Calculated properties

r2SCAN+U run on FeAlBP₃O₁₂ (P-3, trigonal) finished: enthalpy of formation = -2.6 eV/atom
HSE06 run on PdSeS (Cc, monoclinic) finished: calculated bandgap = 1.0 eV; vs experiment: PdSeS (alloy, Pbca): band gap = 0.65 eV
PBEsol run on K₇CN₂ (C2/m, monoclinic) finished: crystallographic density Dx = 1.12 g/cc, formation energy ΔEcp relative to the most competing phases = 33 meV/atom, density of states at the Fermi level = 0.41 per eV per atom
r2SCAN run on AlSCl (P2₁3, cubic) finished: magnetization M = 0.0 μB/atom